DFT results

hafnium zirconium nitride (HfZrN) (Cmmm), -2.4% biaxial strain in the (100) plane
functional: PBEsol
N(EF): 0.467 states/eV per atom
strain energy: 26.05 meV per atom
avg. in-plane stress (+ = tension): -11.63 GPa

BaSrTi2O6 (BST50) (Pm), +2.25% uniaxial strain along [010], other dimensions held
functional: PBEsol
remark: doubtful: the cells may differ in a second way, such as a distortion that only some of them made, so their differences needn't come from the stated change
electron effective mass: 0.61 m_0

bismuth-IV
functional: TPSS
density of states within about 0.2 eV of the Fermi energy: 0.556 states/eV per atom

HfGeO4 (hafnium germanate) (Cmmm)
functional: SevenNet-l3i5 (machine-learned potential)
V/N: 11.2 Å³ per atom
experiment: HfGeO4 (I41/a): volume 10.34 Å³/atom (diffraction)